DFT results

With vdW-DF-cx, we obtain for O3 Sr1 Ti1 [R-3] ((10-10) in-plane biaxial strain of +1.5%) an atomic volume of 13 Å3/atom. In the lab, unstrained O3 Sr1 Ti1 (Pm-3m) shows a volume of 11.85 Å³/atom (diffraction).

With HSE06, we obtain for Nb1 Ni1 Si1 [Imma] an atomic volume of 13 Å3/atom.

With PBEsol, we obtain for Ga2 S1 Se1 Te2 Zn1 [P1] ((100) in-plane biaxial strain of -3%) an atomic volume of 25 Å3/atom.

Calculations on Cd4 Mn1 Se2 Te3 [Imm2] with HISS (remark: not the ground state) yield an atomic volume of 32 Å3/atom.

Calculations on W4S6TeSe [Cm] with GFN1-xTB (tight binding) (remark: doubtful: it relaxed to a cell whose proportions differ from the given one's by over 8%) yield an atomic volume of 18 Å3/atom.

Calculations on Co1 Fe2 Ni3 [P2/m] with HSE06 (remark: doubtful: the cell isn't fully relaxed) yield an atomic volume of 12 Å3/atom.

With Stillinger-Weber (force field), we obtain for zinc-blende HgTe ((001) in-plane biaxial strain of +1.2%) an atomic volume of 34 Å3/atom. When unstrained HgTe (F-43m) is measured, the volume is 33.85 Å³/atom (diffraction).

Calculations on ordered Cd0.2Zn0.8Se0.6Te0.4 [R3m] with PET-MAD-S 1.6 (machine-learned potential) yield an atomic volume of 26 Å3/atom.